Calculated properties

Experimentally, Os2Si3 (Pbcn) has a = 11.094, b = 8.927, c = 5.551 Å (diffraction, on the paper's own axes). We ran r2SCAN+D3 on Os2Si3 (Pbcn) and found that its unit cell dimension a is 11.139 Å, its cell length b is 8.934 Å and its cell length c is 5.569 Å.
Measurements on ScF3 (Pm-3m) find a = 4.011 Å (ReO3 type, 298 K). We ran r2SCAN0 on ReO3-type ScF3 and found that its unit cell dimension a is 4.016 Å.
Experiment gives Bi4GeTe7 (P-3m1) a = 4.36 Å (GeSb4Te7 type, trigonal). We ran PBE0 on Bi4GeTe7 (P-3m1) and found that its unit cell dimension a is 4.360 Å and its cell length c is 25.331 Å.
Experiment gives CsCuZrS3 (Cmcm) a = 3.781 Å (single crystal, 293 K, single-crystal X-ray diffraction, on the paper's own axes). When cesium copper zirconium sulfide (CsCuZrS3) (Cmcm) is calculated with rVV10, the unit cell dimension a is 3.814 Å, the cell length b is 15.343 Å and the cell length c is 9.917 Å.
When TaCo2 (Fd-3m) is measured, a = 6.72 Å (β, C15 Cu2Mg type, high-temperature phase). When C15 TaCo2 (Fd-3m) is calculated with DFT (PBEsol), the unit cell dimension a is 6.643 Å.
Measurements on HfAu (P4/nmm) find a = 3.46 Å (TiCu type (B11)). When HfAu intermetallic (P4/nmm) is calculated with SCAN, the unit cell dimension a is 3.469 Å and the cell length c is 6.229 Å.
Experiment gives Tb3Fe5O12 (Ia-3d) a = 12.436 Å (garnet, 298 K). When Tb3Fe5O12 (Ia-3d) is calculated with HSEsol, the unit cell dimension a is 12.285 Å.
Experimentally, CaZrO3 (Pnma) has a = 5.759, b = 8.007, c = 5.583 Å (diffraction, on the paper's own axes). We ran vdW-DF2 on orthorhombic CaZrO3 (Pnma) and found that its unit cell dimension a is 5.876 Å, its cell length b is 8.171 Å and its cell length c is 5.680 Å.
In the lab, MnB4 (P21/c) shows a = 5.896, b = 5.367, c = 5.503 Å (monoclinic, P2_1/c setting, powder XRD, on the paper's own axes). We ran rVV10 on manganese boride (MnB4) (P2_1/c) and found that its unit cell dimension a is 5.463 Å, its cell length b is 5.360 Å, its cell length c is 5.494 Å and its lattice angle β is 114.99 °.
We ran B3LYP on fcc Cs and found that its unit cell dimension a is 7.926 Å.
In the lab, Ag2GeS3 (Cmc21) shows a = 11.788, b = 7.075, c = 6.343 Å (300 K, synchrotron powder XRD, on the paper's own axes). When Ag2GeS3 (Cmc2_1) is calculated with r2SCAN+D4, the unit cell dimension a is 11.723 Å, the cell length b is 7.020 Å and the cell length c is 6.421 Å.
In experiments on Tl2TeI6 (P21/c), a = 7.765, b = 8.174, c = 13.756 Å (X-ray powder diffraction, on the paper's own axes). We ran DFT (PBEsol) on Tl2TeI6 (P2_1/c) and found that its unit cell dimension a is 7.579 Å, its cell length b is 8.389 Å, its cell length c is 13.287 Å and its lattice angle β is 123.90 °.